CoNi$_{2}$Si$_{6}$ in Immm, no. 71, -0.5% equibiaxial strain in (001)
functional: MACE-MPA-0 (machine-learned potential)
volume: 13.2 Å³/atom

naquite (FeSi)
functional: DFT (r2SCAN)
volume: 10.7 Å³/atom

La$_{2}$Si$_{2}$O$_{7}$ in P2$_{1}$/m, no. 11
functional: r2SCAN+D3(BJ)-ATM
volume: 14.7 Å³/atom
observed: La2Si2O7 (P-1): volume 13.17 Å³/atom (diffraction)

ScGaInAlO$_{6}$ in Cm, no. 8
functional: DFT (PBEsol)
remark: doubtful
hole mass (harmonic mean over directions): 1.978 m_e

HgZnCl4, sheet
functional: DFT (PBE)
electron affinity: 4.88 eV

InAs in P6$_{3}$mc, no. 186, fixed InSb cell
functional: vdW-DF-C09
computed band gap: 0.00 eV
observed: unstrained InAs (zinc blende, F-43m): band gap 0.36 eV

PtMnSb in I$\bar{4}$m2, no. 119
functional: DFT (r2SCAN)
remark: not the ground state; doubtful: it includes the strain energy of another functional's geometry
formation energy: -0.58 eV/atom

NbP in P$\bar{6}$m2, no. 187
functional: DFT (r2SCAN)
density of states within about 0.2 eV of the Fermi level: 0.218 states/eV per atom

BaCaMg$_{2}$Zn$_{2}$ in Amm2, no. 38
functional: DFT (PBE)
volume: 26.6 Å³/atom

TaNbW$_{2}$S$_{4}$Se$_{4}$ in P$\bar{6}$m2, no. 187, -0.8% equibiaxial strain in (0001)
functional: PBE+D3(BJ)
lowest optical phonon at the zone centre (negative if imaginary): 15.89 cm⁻¹

RbOs2O6 in Fd-3m
functional: DFT (PBEsol)
density of states within about 0.4 eV of the Fermi level: 0.585 states/eV per atom

Al2AsP in P-4m2, +3% uniaxial strain along [001], other dimensions held
functional: PBE0@PBE
computed band gap: 2.45 eV

Mg$_{6}$ZnO$_{7}$ in C2/m, no. 12, +1% equibiaxial strain in (100)
functional: DFT (PBEsol)
hole mass (harmonic mean over directions): 1.348 m_e
energy relative to the unstrained cell: 1.986 meV/atom
mean in-plane stress, positive in tension: 3.656 GPa

wurtzite AlN
functional: DFT (r2SCAN)
remark: without LO-TO splitting
highest zone-center phonon: 739 cm-1
observed: AlN (F-43m): highest zone-centre phonon 646 cm⁻¹ (film, infrared spectroscopic ellipsometry)

wurtzite CdS, under uniaxial strain of -2.4% in the [11$\bar{2}$0] direction
functional: DFT (PBEsol)
volume: 24.6 Å³/atom
observed: unstrained CdS (P63mc): volume 25.12 Å³/atom (diffraction)

cubic double perovskite Ba$_{2}$YNbO$_{6}$, biaxially strained by +1.5% in the (001) plane, cell otherwise fixed
functional: DFT (PBE)
energy relative to the unstrained cell: 6.547 meV/atom
mean in-plane stress, positive in tension: 4.589 GPa

ScIrSi$_{3}$ in I4mm, no. 107, under uniaxial strain of +4.5% in the [110] direction
functional: DFT (PBEsol)
lattice constant a: 4.116 Å
lattice constant c: 9.658 Å
density: 6.538 g/cm³
mean distance to the nearest neighbour: 2.431 Å
shortest distance from Si to its first shell of neighbours: 2.280 Å
longest distance from Si to its first shell of neighbours: 2.510 Å

KNaTiO$_{3}$ in C2/c, no. 15, under uniaxial strain of +1.5% in the [010] direction
functional: DFT (PBEsol)
energy relative to the unstrained cell: 0.718 meV/atom
uniaxial stress, positive in tension: 1.242 GPa

HfTaN$_{2}$ in P$\bar{6}$m2, no. 187
functional: DFT (PBE)
density: 14.08 g/cm³
mean distance to the nearest neighbour: 2.250 Å
lattice constant a: 3.014 Å
lattice constant c: 5.809 Å
mean distance from the Ta site to its 6 nearest neighbours: 2.234 Å

Au$_{5}$Sn in R32, no. 155, biaxially strained by -2.25% in the (0001) plane, cell otherwise fixed
functional: PET-OMAD-S (machine-learned potential)
energy relative to the unstrained cell: 16.93 meV/atom
mean in-plane stress, positive in tension: -7.571 GPa

RbCl in Pm$\bar{3}$m, no. 221, +1.2% equibiaxial strain in (110)
functional: DFT (PBEsol)
density: 3.367 g/cm³
mean distance to the nearest neighbour: 3.360 Å
shortest distance from Rb to its first shell of neighbours: 3.360 Å
longest distance from Rb to its first shell of neighbours: 3.407 Å
strain normal to the (110) plane: -0.891 %
observed: unstrained RbCl (cubic, Fm-3m): density 2.76 g/cm³ (298 K)

Cu$_{4}$SeTe$_{3}$ in P4mm, no. 99
functional: LAK
remark: doubtful: it includes the strain energy of another functional's geometry
formation energy: -0.03 eV/atom

Ti2Ru3RhAl2 in P4/mmm, +1% biaxial strain in the (001) plane
functional: DFT (PBE)
volume: 14.4 Å³/atom

Nb$_{2}$O$_{5}$ in Cmmm, no. 65, under uniaxial strain of -0.8% in the [100] direction
functional: DFT (r2SCAN)
computed band gap: 1.95 eV
observed: unstrained Nb2O5 (orthorhombic, Pbam): band gap 3.5 eV